Within GGA-PBEsol, the iron ruthenium boride FeRu$_{5}$B$_{12}$ (space group No. 189) is found to have a cell volume per atom of 8.6 Å^3/atom.

Within r²SCAN, Ti$_{4}$AlSiN$_{2}$ (space group No. 187) is found to have a cell volume per atom of 12.7 Å^3/atom.

DyFe2Co9 (space group P4/mbm, tetragonal) was studied in r²SCAN, where its cell volume per atom equals 12.4 Å^3/atom.

Al2Ge3O9 (space group C2/c) was studied in HSE, where its cell volume per atom equals 9.0 Å^3/atom.

Mg$_{4}$Pd$_{5}$Sn$_{4}$ intermetallic (space group No. 215) was studied in GGA-PBEsol, where its cell volume per atom equals 19.3 Å^3/atom.

Within r²SCAN, rhombohedral BiAlO$_{3}$ is found to have a cell volume per atom of 11.1 Å^3/atom.

Within r2SCAN+rVV10, PbGeTeSe (space group No. 160) is found to have a cell volume per atom of 28.4 Å^3/atom.

zinc-blende cadmium selenide was studied in r2SCAN+rVV10, where its cell volume per atom equals 28.4 Å^3/atom. In the lab, CdSe (P63mc) shows a volume of 28.05 Å³/atom (diffraction).

Within r²SCAN, the copper gold niobium telluride CuAu$_{2}$NbTe$_{4}$ (space group No. 111) is found to have a cell volume per atom of 29.3 Å^3/atom.

Within r²SCAN, NiPt3H2 (space group R-3m) is found to have a cell volume per atom of 10.2 Å^3/atom.

VO (space group C2/m) was studied in r2SCAN+U, where its cell volume per atom equals 10.7 Å^3/atom. When VO (Fm-3m) is measured, the volume is 8.74 Å³/atom (diffraction).

LaZnGa$_{2}$AlP$_{4}$O (space group No. 186) was studied in GGA-PBEsol, where its cell volume per atom equals 19.5 Å^3/atom.

Within r²SCAN, AuCd$_{2}$Zn intermetallic (space group No. 225) is found to have a cell volume per atom of 18.4 Å^3/atom.

CdZnSi2As4 (space group I-4) was studied in r2SCANh, where its cell volume per atom equals 22.6 Å^3/atom.

Within r²SCAN, D019 WIr$_{3}$ is found to have a cell volume per atom of 14.4 Å^3/atom. Measurements on it find a volume of 14.35 Å³/atom (diffraction).

NaTiPdAgBi2 (space group I212121) was studied in r²SCAN, where its cell volume per atom equals 23.1 Å^3/atom.

ScTi(BO$_{3}$)$_{2}$ (space group No. 2) was studied in HSE, where its cell volume per atom equals 9.7 Å^3/atom.

the silver tin telluride Ag$_{2}$Sn$_{2}$Te$_{3}$ (space group No. 166) was studied in r2SCAN+rVV10, where its cell volume per atom equals 28.5 Å^3/atom.

Within r²SCAN, scandium monogermanide (ScGe) (space group No. 62) is found to have a cell volume per atom of 19.0 Å^3/atom.

Within r²SCAN, ordered PtSe$_{0.25}$S$_{0.75}$ (space group No. 111) is found to have a cell volume per atom of 19.4 Å^3/atom.

ErZr$_{3}$Ru$_{4}$ intermetallic (space group No. 229) was studied in r²SCAN, where its cell volume per atom equals 17.6 Å^3/atom.

Ti$_{4}$Ge$_{2}$N$_{7}$ (space group No. 166) was studied in r²SCAN, where its cell volume per atom equals 10.7 Å^3/atom.

Within r2SCAN+rVV10, ZnSb (space group P63/mmc) is found to have a cell volume per atom of 27.6 Å^3/atom. When ZnSb (Pbca) is measured, the volume is 24.41 Å³/atom (diffraction).

Within r2SCAN+rVV10, TaRu2Cd (space group Fm-3m) is found to have a cell volume per atom of 15.6 Å^3/atom.

Within r2SCAN+rVV10, the yttrium technetium silicide YTc$_{3}$Si$_{2}$ (space group No. 38) (no spin) is found to have a cell volume per atom of 16.2 Å^3/atom.

Within r2SCAN+U, nickel niobate (NiNb$_{2}$O$_{6}$) (space group No. 60) is found to have a cell volume per atom of 11.2 Å^3/atom. Experiment gives it a volume of 11.09 Å³/atom (diffraction).

Within r²SCAN, the calcium gold phosphide Ca$_{2}$AuP (space group No. 225) is found to have a cell volume per atom of 22.6 Å^3/atom.

the rubidium bismuth arsenide Rb$_{3}$Bi$_{2}$As$_{5}$ (space group No. 76) was studied in r2SCAN+rVV10, where its cell volume per atom equals 36.0 Å^3/atom.

the aluminum silicide Al$_{4}$Si (space group No. 166) was studied in r²SCAN, where its cell volume per atom equals 15.5 Å^3/atom.

W$_{4}$SiO$_{12}$ (space group No. 15) was studied in r2SCAN+U, where its cell volume per atom equals 17.4 Å^3/atom.

Na$_{2}$MgCd$_{3}$Al$_{2}$Te$_{8}$ (space group No. 1) was studied in HSE, where its cell volume per atom equals 34.9 Å^3/atom.

Within r2SCAN+rVV10, Ba$_{3}$GaBi$_{3}$PF$_{2}$ (space group No. 28) is found to have a cell volume per atom of 29.4 Å^3/atom.